| crystal | symmetry | case | functional | remark | result | experiment |
|---|---|---|---|---|---|---|
| Bi₂Sb₄Te₉ | P1̄ | selenium on the tellurium site (site 3 of 5), substituted fraction x = 1/18 | r²SCAN+rVV10 | doubtful: it includes the strain energy of another functional's geometry | substitutional energy -0.18 eV | - |
| HfZr₂TiO₈ | Cmm2 | - | r²SCAN | - | cell parameter a 6.764 angstrom; cell parameter along the b axis 6.774 angstrom; c lattice constant 6.356 angstrom | - |
| KNa₂AuO₂ | Pnnm | neutral oxygen vacancy, supercell of 24 atoms | RPBE | - | calculated widest gap in the density of states around EF 1.649 eV; calculated electronic gap between occupied and empty levels 1.649 eV | - |
| zinc-blende HgS | - | (110) surface, film thickness 4.2 Å | GGA-PBEsol | - | specific surface energy 0.20 J/m^2 | - |
| HfZr₂CN₂ | I4mm | (110) surface, film thickness 6.9 Å | GGA-PBE | - | average DOS within approximately ±0.2 eV of the Fermi level 0.246 states/eV per atom | - |
| MoFeGa | I4mm | (100) surface, 5.7 Å film | GGA-PBEsol | doubtful | WF 4.32 eV | - |
| IrCoGeSi | P2₁ | (100) surface, film thickness 14.1 Å | GGA-PBE | - | specific surface energy 1.16 J/m^2 | - |
| TaNbN₂ | Imm2 | (100) surface, film thickness 8.8 Å | WC | - | average DOS within approximately ±0.2 eV of the Fermi level 0.528 states/eV per atom | - |
| InGa2AlO6 | Cm | - | SevenNet-0 (machine-learned potential) | - | Voigt–Reuss–Hill shear modulus 57.24 GPa; isotropic Young's modulus in the Voigt–Reuss–Hill (VRH) scheme 151.8 GPa; maximum zone-centre vibrational frequency of the computational cell 696.6 cm^-1; isotropic Poisson ratio (VRH) 0.326; longitudinal acoustic velocity (polycrystalline average) 6.367 km/s; vt (polycrystal) 3.237 km/s | - |
| L10 NiFe | P4/mmm | (110) surface, 8.7 Å film | r²SCAN | - | net spin moment 1.77 μB/atom | - |
| PdSb₂ | Pa3̄ | - | SevenNet-0 (machine-learned potential) | - | average volume per atom 23.7 A^3/atom | volume = 22.45 Å³/atom (diffraction) |
| Lu₂YN₃ | Immm | (010) surface, film thickness 4.8 Å | HSE | - | VBM depth below vacuum 3.40 eV | - |
| Hf₂ZrS₄Se₂ | C2/m | nanosheet, 2-layer stack | r²SCAN+D3(BJ) | - | electron affinity 5.12 eV | - |
| Sn₄AsP₃ | Pm3̄m | - | PBE+D3(BJ) | - | average DOS within approximately ±0.4 eV of the Fermi level 0.338 states/eV per atom; mixing energy relative to SnP and SnAs in the Fm3̄m structure 12.12 meV atom⁻¹; Voigt–Reuss–Hill shear modulus 42.75 GPa; isotropic Young's modulus in the Voigt–Reuss–Hill (VRH) scheme 108.2 GPa; maximum zone-centre vibrational frequency of the computational cell 225.3 cm^-1; isotropic Poisson ratio (VRH) 0.266 | - |
| Ga₂NP | R3m | (112̄0) surface, film thickness 7.0 Å | r²SCAN+rVV10 | - | electron affinity 4.25 eV | - |
| HfAl | - | (112̄0)-oriented film, approx. thickness 8 Å, Mg instead of the outermost Al | GGA-PBE | doubtful | average DOS within approximately ±0.2 eV of the Fermi level 0.931 states/eV per atom | - |